At the PBE+U level, CdCuCoF₆ (space group P3̄1c, No. 163) shows an energy of formation of -2.2 eV/atom.

At the r2SCAN meta-GGA level, CaGaSnH (space group P3m1, No. 156) shows a hole mass (harmonic mean over directions) of 0.100 m_e.

According to PET-MAD-S 1.6 (machine-learned potential), PtPdSi2 (space group Pmn21) (-3% uniaxial strain along [010]) has an energy relative to the unstrained cell of 7.492 meV/atom and a uniaxial stress, positive in tension of -5.444 GPa.

At the PBEsol+SOC level, NbAlC₂ (space group P3m1, No. 156) shows a density of states within about 0.2 eV of the Fermi level of 0.165 states/eV per atom and a mean Fermi velocity of 4.115 10⁵ m/s.

According to rev-vdW-DF2, ZrReS₂Se₂ (space group P6̄m2, No. 187) has a density of states within about 0.2 eV of the Fermi level of 0.505 states/eV per atom.

At the DFT (PBE) level, PbSi₃Ge₄ (space group P3m1, No. 156) shows a volume of 24 Å³/atom.

According to r2SCAN meta-GGA, cubic perovskite SrVO₃ (under biaxial strain of +1% in the (111) plane) has a largest spin moment on one atom of 1.008 μB.

According to DFT (PBEsol), Cs₂SrSnCl₆ (space group P4/mmm, No. 123) has a density of 3.279 g/cm³, a mean distance to the nearest neighbour of 3.000 Å, a lattice constant a of 5.575 Å, a lattice constant c of 11.16 Å and a mean distance from the Sr site to its 6 nearest neighbours of 2.799 Å.

According to HSE06 hybrid DFT, In8P7As (space group Fmm2) has a theoretical smallest direct gap of 1.335 eV.

At the MACE-MPA-0 (machine-learned potential) level, SnZnO₂ (space group P2₁/m, No. 11) (remark: doubtful: it includes the strain energy of another functional's geometry) shows an energy of formation of -1.3 eV/atom.

At the MS2 level, RbNaH2O2 (space group Pm) (remark: doubtful: it includes the strain energy of another functional's geometry) shows an energy of formation of -1.2 eV/atom.

According to PBE+U, YCr4Mn3O12 (space group Im-3) has a net moment of 1.2 μB/atom.

According to PET-OMat-S+D3(BJ) (machine-learned potential), indium(III) nitride (-2.25% equibiaxial strain in (0001), other strain components zero) has a lowest optical phonon at the zone centre (negative if imaginary) of 76.96 cm⁻¹.

According to DFT (PBEsol), K2TaBiO6 (space group P4/mmm) has a density of 6.868 g/cm³, a mean distance to the nearest neighbour of 2.179 Å, a lattice constant a of 4.083 Å, a lattice constant c of 8.180 Å and a mean distance from the Bi site to its 6 nearest neighbours of 2.072 Å.

According to r2SCAN meta-GGA, ordered Ge₀.₇Si₀.₃ (space group R3m, No. 160) (remark: doubtful: it includes the strain energy of another functional's geometry) has an energy of formation of 0.0 eV/atom.

According to PET-MAD-S 1.6 (machine-learned potential), AgGaSeTe (space group P3m1, No. 156) has a shear modulus (Hill average) of 11.15 GPa, a Young's modulus (Hill average) of 30.90 GPa, an elastic constant C11 of 63.57 GPa, an elastic constant C12 of 39.58 GPa, an elastic constant C13 of 29.10 GPa and an elastic constant C33 of 83.58 GPa.

According to BLYP, palladium ditelluride (space group P3̄m1, No. 164) (at p = 6 GPa) has a lowest optical phonon at the zone centre (negative if imaginary) of 61.51 cm⁻¹.

According to DFT (PBEsol), ordered TiPtGe₀.₅Si₀.₅ (space group P4̄m2, No. 115) has a bulk modulus of 174 GPa.

At the PET-OMat-S (machine-learned potential) level, Sc₂Ru₃Co₃C₂ (space group P4̄m2, No. 115) shows a volume of 12 Å³/atom.

At the PET-OMAD-S (machine-learned potential) level, In3P2Sb (space group P3m1) (-2% biaxial strain in the (0001) plane) shows an energy relative to the unstrained cell of 7.661 meV/atom and a mean in-plane stress, positive in tension of -2.209 GPa.

According to WC, cubic BaTiO3 (space group Pm-3m) has a mean electron mass of 0.58 m_e. When BaTiO3 (phase not stated) is measured, the electron mass is 10 m_e (smallest effective mass, slightly oxygen-deficient).

At the PET-OMAD-S (machine-learned potential) level, Ga4NP2Sb (space group P-4m2) shows an elastic constant C44 of 49.77 GPa, a Poisson's ratio (Hill average) of 0.301, a Vickers hardness (empirical estimate) of 5.883 GPa, a longitudinal speed of sound in a polycrystal of 5.159 km/s, a transverse speed of sound in a polycrystal of 2.754 km/s and an elastic Debye temperature of 341.7 K.

According to DFT (PBE), caesium chromium tribromide (space group C2/m, No. 12) has a theoretical band gap of 0.0 eV.

At the GFN1-xTB (tight binding) level, SnSi₂ (space group C2/m, No. 12) shows a volume of 25 Å³/atom.

At the PET-OMat-S (machine-learned potential) level, Hf₃Si₃N₈ (space group C2, No. 5) shows a volume of 12 Å³/atom.

At the B3PW91 level, CsSnI₂Br perovskite (space group P4/mmm, No. 123) shows a theoretical smallest direct gap of 1.356 eV. When CsSnI2Br (alloy, Pm-3m) is measured, the band gap is 1.37 eV (film, optical absorption onset).

At the DFT-LDA level, WNbV₂O₈ (space group Cmmm, No. 65) (remark: doubtful) shows a net moment of 0.1 μB/atom.

At the PET-OMat-S+D3(BJ) (machine-learned potential) level, indium(III) phosphide (+2% equibiaxial strain in (001), other strain components zero) (remark: without LO-TO splitting) shows a top optical phonon of 282 cm-1. Experimentally, unstrained InP (zinc blende, F-43m) has a highest zone-centre phonon of 305 cm⁻¹ (single crystal, 300 K, Raman scattering).

At the DFT (PBE) level, HfAu₂ (space group I4/mmm, No. 139) (at p = 8 GPa) shows a volume of 18 Å³/atom.

At the PBE+rVV10L level, B2 NiAl (space group Pm-3m) shows a volume of 12 Å³/atom. In experiments on it, the volume is 11.96 Å³/atom (diffraction).

According to SevenNet-l3i5 (machine-learned potential), VZrC₂ (space group P4/nmm, No. 129) has a volume of 11 Å³/atom.

At the PBE+U level, Gd₃In₂Cu₅Se₈ (space group Cm, No. 8) shows a volume of 23 Å³/atom.